DFT results

1. InGaSe2 (P-3m1): PBE+D3(BJ) formation enthalpy -0.49 eV atom⁻¹
2. Al4TaNb3Te16, two-dimensional crystal: PBEsol density of states N(E) averaged over approximately E_F ± 0.4 eV 0.412 states/eV per atom, alloy formation energy referenced to the corresponding AlNbTe4 and AlTaTe4 sheets -0.283 meV atom⁻¹
3. GaAlNP (P3m1): PBE wavenumber of the lowest-lying optical phonon at the Brillouin zone centre (negative if imaginary) 120.1 cm^-1
4. rock-salt BaS (Fm-3m): PBE average volume per atom 33.6 Å³ per atom [experimental value: volume 32.58 Å³/atom (diffraction)]
5. MoSSe (P3m1): PBE0 calculated largest energy gap near the Fermi level 1.696 eV, calculated HOMO-LUMO energy gap ΔE_HL 1.696 eV [experimental value: MoSSe (P3m1): band gap 1.96 eV (film, 1 layer, 13 K, scanning tunnelling spectroscopy)]
6. MgGeAsP (I212121): SevenNet-0 (machine-learned potential) compression modulus 56 GPa
7. PdZnP4 (Pc), Au_Pd, 1 in 4: PET-OMAD-S (machine-learned potential) energy of substitution 1.12 eV
8. cubic CdSe(110) surface (F-43m), 11.0 Å film: SevenNet-l3i5 (machine-learned potential) E_surf 0.28 J/m^2
9. demicheleite-(Br) (BiSBr), Pb_Bi, 1 in 8: PBEsol (remark: doubtful: it includes the strain energy of another functional's geometry) energy of substitution 0.73 eV
10. GeSb2Se4 (R3m), two-dimensional crystal, 2 layers: rev-vdW-DF2 (remark: doubtful) WF 5.80 eV
11. HfWN2 (P-6m2): AM05 density of states N(E) averaged over approximately E_F ± 0.4 eV 0.388 states/eV per atom
12. BiSb(11-20) surface (R3m), 11.2 Å film: revPBE conduction band minimum below the vacuum level 4.16 eV
13. Hf3Ge2 (P4/mbm): PBEsol average volume per atom 18.3 Å³ per atom
14. Hf3TiO8 (Immm): PBE enthalpy of mixing ΔH_mix from the P42/mnm end members TiO2 and HfO2 16.16 meV atom⁻¹
15. delta-TiH2(111) surface, 5.1 Å film: PW91 density of states N(E) averaged over approximately E_F ± 0.2 eV 0.694 states/eV per atom
16. Ti2W3 (C2/m): PBEsol density of states N(E) averaged over approximately E_F ± 0.2 eV 1.102 states/eV per atom
17. BeTiB (P-6m2), neutral Ti_Be, 24-atom cell, from the pure elements: MACE-MPA-0 (machine-learned potential) ΔE_f 3.80 eV
18. GaAl3N3P(11-20) surface (P3m1), 8.3 Å film: PBE E_surf 0.81 J/m^2
19. Li2ClI(11-20) surface (R-3m), 6.0 Å film: RPBE conduction band minimum below the vacuum level 1.87 eV
20. CdInAlO4 (R3m), (11-20) surface, 8.3 Å film: PBE (remark: doubtful: it includes the strain energy of another functional's geometry) E_surf 0.87 J/m^2
21. Nb2W3Mo2(001) surface (C2/m), 14.0 Å film: r2SCAN WF 4.04 eV
22. rock-salt KCl(001) surface, 18.7 Å film: MACE-MPA-0+D3(BJ) (machine-learned potential) E_surf 0.24 J/m^2 [experimental value: surface energy 0.11 J/m² (single crystal, (001) face, 298 K, in air, cleavage)]
23. In3Ga2Al3P8 (Cm): PET-OMat-S (machine-learned potential) formation enthalpy -0.41 eV atom⁻¹
24. hexagonal close-packed Cd: LDA density of states N(E) averaged over approximately E_F ± 0.2 eV 0.287 states/eV per atom
25. TaMo3S8 (P-6m2): rev-vdW-DF2 density of states N(E) averaged over approximately E_F ± 0.4 eV 0.187 states/eV per atom
26. GeSi5N8 (I-4), Ga_Si (site 1 of 2), 1 in 10: PBE energy of substitution 3.00 eV
27. tetragonal WSi2, neutral Si_W, 27-atom cell, W-rich: PBE (remark: doubtful: it includes the strain energy of another functional's geometry) ΔE_f 5.08 eV
28. ZrTiSe2S2 (Cmmm): PBEsol average nearest-neighbor distance around Se (CN = 3) 2.597 Å
29. CoSnO3 (R-3): r2SCAN+rVV10 net magnetization 0.60 μ_B/atom
30. In(001) surface (Im-3m), 11.2 Å film: PBEsol (remark: doubtful: the k-mesh, or the interpolation on it, may be too coarse) density of states N(E) averaged over approximately E_F ± 0.2 eV 0.492 states/eV per atom
31. LaSc3N4 (Cmmm): HSE06 calculated largest energy gap near the Fermi level 0.783 eV, calculated HOMO-LUMO energy gap ΔE_HL 0.783 eV
32. CoFe(110) surface (Pm-3m), 9.9 Å film: PBEsol mean NN distance 2.385 Å, geometric slab thickness excluding atomic radii 7.981 Å, shortest interatomic distance 2.326 Å